Crystal  Symmetry  System  Functional  Remark  Volume [Å³/atom]  experiment
ZrTaMo intermetallic  Cmme, #67  superlattice with 2/2 periodicity  EAM (force field)  doubtful: it relaxed to a cell whose proportions differ from the given one's by over 8%  18.6  -
2H-WSe₂  -  -  GFN1-xTB (tight binding)  -  18.9  volume = 20.15 Å³/atom (diffraction)
sodium lithium titanium oxide (NaLiTi₄O₆)  P3̄m1, #164  superlattice with 1/1 periodicity  GGA-PBE  -  10.0  -
barium strontium titanium oxide (BaSrTi₂O₆)  P4/mmm, #123  superlattice with 2/2 periodicity  SevenNet-l3i5 (machine-learned potential)  -  12.7  -
yttrium scandium indium nitride (Y₂ScInN₄)  R3̄m, #166  superlattice with 2/2 periodicity  DFT-LDA  -  12.7  -
CdAg intermetallic  P6̄m2, #187  superlattice with 1/1 periodicity  r2SCAN+D3(BJ)  -  18.3  CdAg (Pm-3m): volume = 18.46 Å³/atom (diffraction)
scandium indium nitride (Sc₂InN₃)  Immm, #71  -  PET-OMat-S (machine-learned potential)  -  12.0  -
Pb₂SSe  Pmn2₁, #31  -  rVV10  -  28.9  -
cerium lanthanum tantalum selenide (CeLaTa₂Se₂)  P4mm, #99  -  GGA-PBE  -  26.1  -
SnSiC₂  P6₃mc, #186  -  PET-OMat-S (machine-learned potential)  -  13.4  -
vanadium niobium nitride (VNbN₂)  P6̄m2, #187  -  AM05  -  9.6  -
platinum nickel palladium germanide (Pt₂NiPdGe₄)  P2₁, #4  superlattice with 2/2 periodicity  GGA-PBE  -  16.1  -